Calculated properties

Compound  Space group  Case  Method  Remark  Result  observed
Ga7P4As2Sb  R3m  +1.5% uniaxial strain along [0001], other dimensions held  PBE  -  strain energy per atom 2.017 meV/atom; uniaxial tensile stress (negative in compression) 1.996 GPa  -
Ti₄C₃N  Pm-3m  -  PBEsol  -  a 4.269 Å; volumetric mass density 5.154 g/cm^3; ⟨dNN⟩ 2.135 Å  -
B₂NP  P-6m2  -  LDA  -  B0 97 GPa  -
BAs (boron arsenide)  -  2D slab  PET-MAD-S 1.6+D3(BJ) (machine-learned potential)  -  in-plane ⟨Y2D⟩ 120.9 N/m  -
MnP-type nickel monosilicide  -  -  PW91  -  atomic volume 12.3 Å^3/atom  volume 12.09 Å³/atom (diffraction)
SiVN₂F₂  Pm  -  PBEsol  -  atomic volume 13.1 Å^3/atom  -
HfGeO₄ (hafnium germanate)  R-3m  -  r2SCAN  -  me* 0.69 m₀  -
ThCr2Si2-type LaPd₂As₂  -  -  PBE  -  near-Fermi-level density of states (DOS, window half-width ≈ 0.2 eV) 0.328 states/eV per atom  -
ordered HfTe₁.₅S₁.₅  -  2D slab, strained +1% along both in-plane axes  r2SCAN  doubtful  E_vac − E_CBM 4.54 eV  -
ScCu₃In₂O₆  C2/m  biaxially strained by +2.4% in the (001) plane, cell otherwise fixed  MACE-MPA-0 (machine-learned potential)  -  strain energy per atom 10.49 meV/atom; mean in-plane normal stress in the tension-positive convention 4.790 GPa  -
ordered Ge₀.₇₅Si₀.₂₅  P-6m2  +1% uniaxial strain parallel to [0001]  HSE06  -  computed Eg^dir 0.984 eV  -
TaCl₄ (tantalum tetrachloride)  P4/mcc  -  PBEsol  doubtful  near-Fermi-level density of states (DOS, window half-width ≈ 0.4 eV) 0.078 states/eV per atom  -
TiYAl2O6  I-42m  -  PBE  doubtful: so small a gap may close between the k-points  computed band gap Eg 0.03 eV  -
TiWS₃Se  P3m1  (0001) biaxial strain, ε = +1.5%  LDA  -  computed band gap Eg 0.00 eV  -
ZnIn₂S₄ (ZIS)  -  2D slab, strained +1.2% along both in-plane axes  PBEsol  doubtful  work function φ 4.60 eV  -
chalcopyrite CdSnAs2  I-42d  -  PBEsol  -  a 6.108 Å; lattice parameter c 12.02 Å; volumetric mass density 5.645 g/cm^3; ⟨dNN⟩ 2.628 Å  a = 6.089, c = 11.925 Å (chalcopyrite, 298 K), density 5.72 g/cm³ (chalcopyrite)
Fe₃Co₂  Fmmm  (001) biaxial strain, ε = +0.75%  PBEsol  -  near-Fermi-level density of states (DOS, window half-width ≈ 0.2 eV) 1.173 states/eV per atom; electron spin polarization in an energy window around EF -38.22 %; maximum spin magnetic moment on a single atom 2.415 μB; strain energy per atom 1.201 meV/atom; mean in-plane normal stress in the tension-positive convention 2.564 GPa  -
ordered ZnS₀.₅Se₀.₅  P3m1  -  PW91  -  me* 0.14 m₀  -
Mo4CoNi  R-3m  at 3 GPa  PBE  -  a 4.349 Å; lattice parameter c 16.82 Å; volumetric mass density 9.070 g/cm^3; ⟨dNN⟩ 2.320 Å; minimum first-shell distance around Mo 2.294 Å; distance from molybdenum to the furthest atom in its first coordination sphere 2.709 Å  -
ordered Mg₀.₂₅Zn₀.₇₅O  P3m1  -3% uniaxial strain parallel to [0001]  rigid-ion Morse (force field)  -  atomic volume 11.6 Å^3/atom  -
NaNO2  Imm2  -0.8% uniaxial strain along [010]  PBEsol  -  strain energy per atom 0.183 meV/atom; uniaxial tensile stress (negative in compression) -0.425 GPa  -
TiSi₃C₄  P3m1  -  LDA  -  computed band gap Eg 0.81 eV  -
ordered HgS₀.₅Te₀.₅  R3m  keeping the Cd₂STe lattice  PBEsol  -  ⟨dNN⟩ 2.597 Å; mean bond length between the Hg site and its 4 nearest neighbours 2.675 Å  -
MgGeN2  R-3m  -  WC  -  computed Eg^dir 2.503 eV  MgGeN2 (Pna21): band gap 4.28 eV (film, optical transmittance)